Calculated properties

Formula, Space group, Case, Method, Remark, Result, observed
LiAg2SbS4, "I-4, no. 82", +0.5% uniaxial strain along [110], mBJ, -, computed band gap 1.68 eV, -
Sc2Ni2Pb, "Immm, no. 71", -, vdW-DF2, -, energy of formation -0.38 eV per atom, -
RbK2TlBr4, "P2/m, no. 10", +3.6% biaxial strain in the (001) plane, GGA-PBEsol, without LO-TO splitting, top optical phonon 121 cm⁻¹, -
SnSe2O6, "P21/c, no. 14", -1.2% biaxial strain in the (100) plane, HSE, -, lattice constant a 4.847 Å; lattice constant b 8.476 Å; lattice constant c 7.102 Å; density 4.547 g/cm³; mean distance to the nearest neighbour 1.731 Å; shortest distance from O to its first shell of neighbours 1.685 Å, "SnSe2O6 (P21/c): a = 4.784, b = 8.529, c = 6.943 Å (single crystal, single-crystal X-ray diffraction, on the paper's own axes); unstrained SnSe2O6 (β, monoclinic, P21/c): density = 4.68 g/cm³ (single crystal, calculated from X-ray cell)"